Calculated properties

AlTiBi2O6 (P4/mmm) / MACE-MPA-0 (machine-learned potential) / atomic volume: 12 A^3/atom
rock salt barium telluride (Fm-3m) / DFT (PBEsol) / calculated band gap E_g: 1.4 eV
VMnAs2Br2 (Pm), under an applied pressure of 0.5 GPa / DFT (PBE) / magnetic moment per atom: 0.7 μB per atom
ferric oxide (R-3c) / rigid-ion Morse (force field) / atomic volume: 10 A^3/atom; vs lab value: volume = 10.09 Å³/atom (diffraction)
AlGaInP3 (Cm) / PBE+D3 / atomic volume: 23 A^3/atom
ScAlN2 (P4/mmm) / DFT (PBEsol) / lowest optical phonon frequency at Γ (imaginary shown as negative): 219.9 1/cm
MoWTe4 (P-6m2) / r2SCAN meta-GGA / m_e*: 0.48 m₀
HfTiS4 (I41/amd) / DFT (PBE) / formation enthalpy: -1.2 eV atom⁻¹
Pb2SSe (P4/mmm), under an applied pressure of 1 GPa / r2SCAN meta-GGA / calculated direct band gap: 0.500 eV; vs lab value: PbS0.5Se0.5 (alloy, Fm-3m) at ambient pressure: band gap = 0.33 eV (300 K)
Ti2MnGaSi3 (Cmcm) / DFT (PBE) / magnetic moment per atom: 0.2 μB per atom
NiNd2O4 (I4/mmm) / PBEsol+U (remark: not the ground state; doubtful) / density of states within about 0.2 eV of the Fermi energy: 0.244 states/eV per atom / degree of spin polarisation around E_F: -37.10 %
Sc5BN6 (R32) / MACE-MPA-0 (machine-learned potential) / Voigt–Reuss–Hill shear modulus: 52.21 GPa / VRH Young's modulus: 140.8 GPa / isotropic Poisson ratio (VRH): 0.348 / polycrystalline longitudinal sound velocity: 8.008 km/s / shear sound speed (polycrystalline): 3.862 km/s / θ_D^el: 554.9 K
Mg4PI5 (P-62m) / DFT (PBE) / atomic volume: 36 A^3/atom
magnesium sulfide (P6_3mc), under biaxial strain of +1.2% in the (0001) plane / PET-OMAD-S+D3(BJ) (machine-learned potential) / ΔE vs. the undeformed cell: 1.707 meV atom⁻¹ / mean in-plane stress σ_∥ (positive = tensile): 1.022 GPa
β-germanium nitride, +2.25% uniaxial deformation along [1-100], cell otherwise fixed / DFT (PBE) / ΔE vs. the undeformed cell: 5.147 meV atom⁻¹ / applied uniaxial stress (σ > 0 for tension): 5.619 GPa
Ni3LiRb2F12 (C2/m) / PBE+U / atomic volume: 14 A^3/atom
anatase-type ZrO2 (I41/amd), -3% biaxial strain in the (110) plane / DFT-LDA (remark: doubtful) / harmonic average of the effective mass of holes over crystal directions: 1.028 m₀
InGaAl2O6 (R3), +3% uniaxial strain along [11-20], other dimensions held / HSE06@PBE / calculated direct band gap: 4.515 eV
NbSi6C5Ge2 (R3m) / rev-vdW-DF2 / formation enthalpy: 0.1 eV atom⁻¹
lithium indium oxide (I4_1/amd), (001) biaxial strain, ε_∥ = -3.6%, ε_⊥ = 0 / PBE+D3(BJ) / calculated direct band gap: 3.040 eV
lithium sulfate (Cmcm) / DFT (PBEsol) / formation enthalpy: -2.0 eV atom⁻¹; vs lab value: Li2SO4 (β, P21/c): formation enthalpy = -343.33 kcal/mol
FeRuBi2O6 (R3), -0.8% [0001] uniaxial strain / r2SCAN meta-GGA / atomic volume: 12 A^3/atom
silver metagermanate (Cmc2_1) / MACE-MPA-0 (machine-learned potential) (remark: without LO-TO splitting) / highest Γ-point phonon frequency: 706 1/cm
potassium metasilicate (Cmc2_1) / DFT (PBE) (remark: doubtful: it includes the strain energy of another functional's geometry) / formation enthalpy: -2.3 eV atom⁻¹; vs lab value: K2SiO3 (phase not stated): formation enthalpy = -1545.1 kJ/mol, or -2.6689 eV/atom (298 K)